Calculated properties

I$_{2}$Br (No. 5) (+3% uniaxial strain along [010], other dimensions held) was studied in vdW-DF-C09 (remark: without LO-TO splitting), where its top optical phonon equals 170 cm⁻¹. titanium monosulphide (No. 109) was studied in CHGNet 0.3.0 (machine-learned potential), where its volume equals 15 Å³ per atom. In the lab, TiS (R-3m) shows a volume of 14.86 Å³/atom (diffraction). Within PBEsol, Cu$_{5}$Ga (No. 65) is found to have an elastic Debye temperature of 340.3 K. Within r2SCAN, CoNiGeSi$_{3}$ (No. 160) (-0.8% uniaxial strain along [0001]) is found to have a lowest optical phonon at the zone centre (negative if imaginary) of 101.7 cm⁻¹. Within r2SCAN+rVV10, Ga7AlS8 (P3m1) (+0.5% uniaxial strain along [11-20]) is found to have an energy relative to the unstrained cell of 0.188 meV/atom and a uniaxial stress, positive in tension of 0.558 GPa. Mo2B3 (Imm2) was studied in revTPSS, where its density of states within about 0.2 eV of the Fermi level equals 0.330 states/eV per atom. ordered Ge$_{0.4}$Sn$_{0.6}$ (No. 160) (+4.5% biaxial strain in the (0001) plane) was studied in r2SCAN, where its energy relative to the unstrained cell equals 39.72 meV/atom and its mean in-plane stress, positive in tension equals 4.319 GPa. Within PET-MAD-S 1.6 (machine-learned potential), Sc$_{2}$SbS (No. 187) is found to have a volume of 22 Å³ per atom.